DFT results

| compound | symmetry | case | theory | remark | result | measured |
|---|---|---|---|---|---|---|
| (11-20)-oriented rhombohedral ZnK4P2 surface | #166 | 11.3 Å film | PBE+D3 | - | theoretical smallest direct gap 0.542 eV | - |
| (1 1 0)-oriented MoSi2-type Ni2Ta surface | - | 6.7 Å film | PBE | - | density of states within about 0.2 eV of the Fermi level 0.675 states/eV per atom | - |
| GeBi2Se2Te2 | R3m | sheet, 1 layer | rev-vdW-DF2 | doubtful | ionization energy 6.05 eV | - |
| ordered MoSe0.25S0.75Te | - | atomically thin sheet | rSCAN | doubtful: it includes the strain energy of another functional's geometry | energy of mixing from MoSTe and MoSeTe as such sheets -2.157 meV/atom | - |
| monoclinic ordered HfMoSe0.5Te3.5 | #6 | - | rev-vdW-DF2 | - | volume 27.0 Å³ per atom | - |
| R8 germanium | #148 | substitutional Sn impurity (Sn_Ge) (site 1 of 2), 12.5% Sn | PBEsol | doubtful: the cells may differ in a second way, such as a distortion that only some of them made, so their differences needn't come from the stated change | lattice constant a 10.11 Å; lattice constant c 5.981 Å; mean distance from the doped site to its 4 nearest neighbours 2.673 Å; change in volume per atom 7.231 % | - |
| lacunar spinel GaMo4S8 | #216 | - | HSE03 | - | magnetic moment 0.08 μB per atom | - |
| ordered In0.25Ga0.75S | - | atomically thin sheet | PBE | - | formation energy -0.62 eV per atom | - |
| BaSi2 | P6/mmm | (11-20) surface, 4.1 Å film | PET-OMAD-S (machine-learned potential) | - | surface energy 0.62 J/m² | - |
| (11-20)-oriented hexagonal TaHfN2 surface | #187 | 9.1 Å film | vdW-DF2 | - | density of states within about 0.2 eV of the Fermi level 0.485 states/eV per atom | - |
| rhombohedral AlScY2O6 | #146 | - | PBEsol | - | hole mass (harmonic mean over directions) 1.096 m_e; shear modulus (Hill average) 84.51 GPa; Young's modulus (Hill average) 214.3 GPa; elastic constant C11 330.9 GPa; elastic constant C12 153.7 GPa; elastic constant C13 87.70 GPa | - |
| (0 0 1)-oriented tetragonal NiPd2IrGe2 surface | #115 | 12.7 Å film | PBEsol | - | surface energy 1.41 J/m² | - |
| monoclinic BiSbSeTe2 | #12 | atomically thin sheet, 2 layers | LDA | - | ionization energy 5.18 eV | - |
| (1 0 0)-oriented tetragonal SnZnBeGeP4 surface | #82 | 13.5 Å film | HSE06 | - | theoretical smallest direct gap 0.667 eV | - |
| trigonal AlCo2Si2 | #164 | - | PBE | - | density of states within about 0.4 eV of the Fermi level 0.335 states/eV per atom | - |
| hexagonal germanium carbide (GeC) | #194 | atomically thin sheet, 2 layers | LDA | - | theoretical smallest direct gap 1.034 eV | - |
| SiO2 | P21 | (100) surface, 13.1 Å film | PBEsol | - | electron affinity 4.86 eV | SiO2 (phase not stated): electron affinity 0.9 eV |
| C15b SnCu4Mg | - | substitutional Ti on the Mg site (Ti_Mg), 1 in 4 | MACE-MPA-0 (machine-learned potential) | - | substitution energy 0.42 eV | - |
| vacancy-ordered double perovskite cesium hexachlorostannate(IV) | - | (1 1 1) surface, 6.2 Å film | LDA | - | electron affinity 4.29 eV | - |
| delta-gallium monoselenide | - | atomically thin sheet, 1 layer | HSE06@PBE | - | ionization energy 6.23 eV | GaSe (P-6m2): ionisation energy 5.4 eV (ultraviolet photoemission in ultrahigh vacuum) |
| tetragonal ordered Ba0.5Sr0.5TiO3 | #107 | - | PBEsol | doubtful: it includes the strain energy of another functional's geometry | formation energy -3.20 eV per atom | - |
| (0 0 1)-oriented pyrite-type nickel disulphide surface | - | 11.0 Å film | PBE | - | density of states within about 0.2 eV of the Fermi level 0.732 states/eV per atom | - |
| trigonal AlGaInAs3 | #156 | neutral Al vacancy (V_Al), 24-atom cell, from the pure elements | PBE | doubtful: it includes the strain energy of another functional's geometry | formation energy 3.26 eV | - |
| monoclinic MoSnS2Se2 | #6 | atomically thin sheet, 1 layer | PBE+D3(BJ) | - | cleavage energy 0.50 J/m² | - |